First-principles data

formula  space group  case  functional  remark  result  measured
rhombohedral Mg2AsH  R-3m  -  WC  -  conduction-band effective mass 0.39 m_e  -
monoclinic plumbic oxide (PbO2)  C2/m  +2% uniaxial strain along [010]  r2SCAN meta-GGA  without LO-TO splitting  highest Γ-point phonon frequency 635 cm^-1  unstrained PbO2 (P42/mnm): highest zone-centre phonon 653 cm⁻¹ (Raman)